According to PET-OMat-S (machine-learned potential), wurtzite cadmium oxide (+2% isotropic strain within the (11-20) plane) has a volume of 17.3 Å³ per atom. Experimentally, unstrained CdO (Fm-3m) has a volume of 12.95 Å³/atom (diffraction).